[RPBE] Cr5Si2B6(001) surface [Amm2], slab: large: ΔE_ads(CO) at the RPBE level = -0.73 eV
[DFT-r2SCAN] Mg4CdO5 [I4/m]: bulk modulus = 161 GPa
[DFT-r2SCAN] Na2P [P-6m2]: density = 1.79 g/cm^3, energy relative to the most stable decomposition products = 62 meV/atom, cohesive energy = 2.27 eV atom⁻¹, electronic density of states at the Fermi level N(EF) = 0.16 per eV per atom
[DFT-r2SCAN] Re3CoB3 [Cmcm], (130) surface, no spin: electron work function = 5.18 eV
[DFT-r2SCAN] Sr2Ni2BN3 [P4/mmm] (remark: the magnetic order is undecided): magnetic moment = 0.16 μB per atom
[DFT-r2SCAN] La2SnO [Cmcm]: E_f = -2.07 eV atom⁻¹
[r2SCAN+U] Li2MoO4 [I-42d]: mean atomic volume = 12.4 Å^3/atom [experiment: Li2MoO4 (R-3): volume 13.49 Å³/atom (150 K, diffraction)]
[DFT-r2SCAN] CaMnB2O6 [C2/c]: bulk modulus = 208 GPa
[r2SCAN+rVV10] Nb2PdS4 [R-3m]: bulk modulus = 63 GPa
[PET-OMat, on slabs that it relaxed and DFT didn't] U3Ni3Bi4 [I-43d], face: (1 0 0): area-weighted surface energy ⟨γ⟩ from the Wulff construction (MLIP-relaxed slabs, no DFT relaxation) = 0.92 J/m2, area fraction of the dominant facet family in the Wulff shape (slabs relaxed by MLIP only) = 63 %, Wulff shape flatness (slabs relaxed with an MLIP only) = 1, Wulff shape elongation (slabs relaxed with an MLIP only) = 1, sphericity of the equilibrium crystal shape (MLIP-only slab relaxation) = 0.98, {100} area fraction of the Wulff shape (slabs relaxed by MLIP only) = 0.00 %
[DFT-r2SCAN] Nd2Ti3O9(20-1) surface [Cm]: surface energy σ = 1.13 J/m2
[DFT-r2SCAN] Ba10CuB5N12(101) surface [I-42m] (remark: may be polar): surface energy σ = 0.66 J/m2
[r2SCAN+rVV10] Mg2FeRu3Os2Si8 [P-1]: magnetic moment = 0.00 μB per atom
[DFT-r2SCAN] Zr4NbSi4(101) surface [Pnma]: surface energy σ = 2.02 J/m2
[DFT-r2SCAN] CaTaSbO6 [Pna21]: bulk modulus = 139 GPa
[DFT-r2SCAN] Sc2InGe2 [P4/mbm]: mean atomic volume = 19.8 Å^3/atom
[DFT-r2SCAN] Ba6PdCu [P-31c]: mean atomic volume = 51.6 Å^3/atom
[DFT-r2SCAN] Li2MgSiC2 [I-42d]: density = 2.54 g/cm^3, cohesive energy = 4.14 eV atom⁻¹
[DFT-r2SCAN] Ba3Bi2MgO9 [P63/mmc]: mean atomic volume = 15.3 Å^3/atom
[PET-MAD corrected by r2SCAN+U, by classical dynamics] BaSnF4 [P4/nmm], element: F, temperature: 800, vacancies: 0: log₁₀ F tracer diffusivity (or upper bound) in the defect-free crystal at 800 K from MD with a DFT-corrected potential = -5.48 cm²/s, log σ_ion (or upper bound) for F in the ideal lattice at T = 800 K = -0.23 log₁₀ of S/cm, F diffusion activation energy Ea (pristine crystal, MD with a DFT-corrected MLIP) = 0.43 eV
[DFT-r2SCAN] InAlCl4 [P2_12_12_1]: density = 2.54 g/cm^3, energy relative to the most stable decomposition products = -40 meV/atom, cohesive energy = 3.43 eV atom⁻¹
[r2SCANh] Ca15Sc(BO3)(SeO3)15 [P1]: mean atomic volume = 13.9 Å^3/atom
[DD-r2SCANH with spin-orbit coupling] Mg3Sn3Sb2I12 [P3m1]: theoretical band gap = 1.50 eV
[r2SCAN+rVV10] PbIn2S4 [Pnma]: bulk modulus = 69 GPa